Simulation summary

Cs4Fe5Ge4Si3O24 in P-1 was studied in r2SCAN+U (remark: the magnetic order is undecided), where its magnetisation equals 0.10 T and its lead of parallel spins over the best other order equals -47 meV per magnetic atom. In the lab, GaN (P63mc) shows a volume of 11.52 Å³/atom (diffraction). orthorhombic gallium mononitride in Pbca was studied in r2SCAN, where its volume equals 11 Å³/atom. monoclinic Ag3Au5In in C2/m was studied in r2SCAN, where its formation energy equals -0.1 eV/atom. The (132) surface of Be3TeSe2 in Imm2 was studied in r2SCAN+rVV10, where its surface energy equals 0.6 J/m2.